How well do first-principles methods describe LaAu (Cmcm)?

### Melting point
| source | value | notes |
|---|---|---|
| r2SCAN meta-GGA | 1295 K | calculated |
| lab | 1598 K | - |